DFT results

YNbO4 (I-4m2), +2% uniaxial strain along [110] | MACE-MPA-0 (machine-learned potential) | energy relative to the unstrained structure 1.729 meV per atom | uniaxial stress (+ tensile, − compressive) 1.849 GPa
Ga₂PAs (No. 156) | PET-OMat-S (machine-learned potential) | lowest optical phonon frequency at Γ (imaginary shown as negative) 60.49 cm⁻¹
BSb, freestanding sheet, strained +2% along both in-plane axes | HSE06@PBE | calculated minimum direct band gap 0.643 eV
NiBr₂, freestanding sheet, uniaxially strained in-plane by +2%, normal to a shortest lattice vector | DFT-PBE | electron affinity 5.24 eV
WMo (Cmme), +0.8% biaxial strain in the (001) plane | DFT-PBE | electronic DOS in a window of about ±0.2 eV centered on the Fermi energy 0.552 states/eV per atom
half-Heusler NbCoSb (No. 216) | DFT-PBE (remark: without LO-TO splitting) | ω_max(Γ) 222 cm⁻¹
In₂Ge₂O₇ (No. 227), at 1.5 GPa | PBE0@PBE | calculated bandgap energy 3.82 eV; vs expt.: In2Ge2O7 (C2/m) at ambient pressure: band gap 4.43 eV
t-Te, at 3 GPa | PBE+D3(BJ) | atomic volume 29.9 Å³ per atom; vs expt.: Te (P3121) at ambient pressure: volume 33.99 Å³/atom (diffraction)
LiY2Al (Fm-3m) | DFT-r2SCAN | calculated bandgap energy 0.00 eV
BeZnSe₂ (No. 156), +4.5% shear deformation between [0001] and [112̄0] | DFT-PBE | mean NN distance 2.303 Å | distance from selenium to the closest atom in its first coordination shell 2.240 Å | longest center-to-vertex distance in the Se coordination polyhedron 2.468 Å
cubic SrVO₃ (No. 221), (110) biaxial strain, ε = +1.2% | DFT-PBEsol | electronic DOS in a window of about ±0.2 eV centered on the Fermi energy 0.320 states/eV per atom | maximum site-projected spin moment 0.000 μ_B | energy relative to the unstrained structure 3.646 meV per atom | average in-plane stress (tensile positive) 4.590 GPa
PbTi2SnO6 (P4/mmm), at 1.5 GPa | DFT-PBEsol | unit-cell edge length a 3.900 Å | c-axis length 7.800 Å | crystallographic density Dx 7.245 g cm⁻³ | mean NN distance 2.108 Å | distance from lead to the closest atom in its first coordination shell 2.758 Å | longest center-to-vertex distance in the Pb coordination polyhedron 2.771 Å
Sc₄GaN₅ (No. 12) | DFT-PBEsol | enthalpy of formation -1.65 eV/atom
MgCo₃Ni₃Sn₆ (No. 35), +1.6% biaxial strain in (001), no Poisson relaxation | DFT-PBEsol | mean NN distance 2.650 Å | distance from nickel to the closest atom in its first coordination shell 2.609 Å | longest center-to-vertex distance in the Ni coordination polyhedron 2.772 Å
NiCu2Ag (P4/mmm) | PET-OMat-S (machine-learned potential) | atomic volume 13.0 Å³ per atom
CaGe (No. 63) | DFT (LDA) (remark: without LO-TO splitting) | ω_max(Γ) 230 cm⁻¹
SiGe₂N₄ (No. 11) | DFT (LDA) | enthalpy of formation -0.81 eV/atom
B20 RhSn, +0.5% [110] uniaxial strain | rSCAN (remark: doubtful) | electronic DOS in a window of about ±0.2 eV centered on the Fermi energy 0.230 states/eV per atom
LuOI (No. 129), (001) biaxial strain, ε = +1% | PBE+D3(BJ) | static relative permittivity 15.9
MgGeN2 (P-6m2) | r2SCAN+D3(BJ) | atomic volume 10.8 Å³ per atom
PbHgTe2 (R3m), +1.2% biaxial strain in the (0001) plane | MACE-MPA-0+D3(BJ) (machine-learned potential) | energy relative to the unstrained structure 1.557 meV per atom | average in-plane stress (tensile positive) 0.557 GPa
InGa₂Sb₃ (No. 156) | DFT-PBEsol | unit-cell edge length a 4.408 Å | c-axis length 21.82 Å | crystallographic density Dx 5.604 g cm⁻³ | mean NN distance 2.691 Å
PdNiSi2 (P21/m), +2% biaxial strain in the (001) plane | DFT-PBE | longest center-to-vertex distance in the Pd coordination polyhedron 2.864 Å | out-of-plane strain normal to (001) -2.040 %
Li₃Fe₃TeO₈ (No. 166), +1.6% [0001] uniaxial strain | DFT-PBEsol | mean transverse strain ε_trans -0.182 %